First-principles data

As measured, unstrained PbO2 (P42/mnm) has a volume of 13.87 Å³/atom (diffraction). At the DFT (PBEsol) level, pyrite-type PbO2 (space group Pa-3) (+3% uniaxial strain along [001]) shows a volume of 13.0 A^3/atom.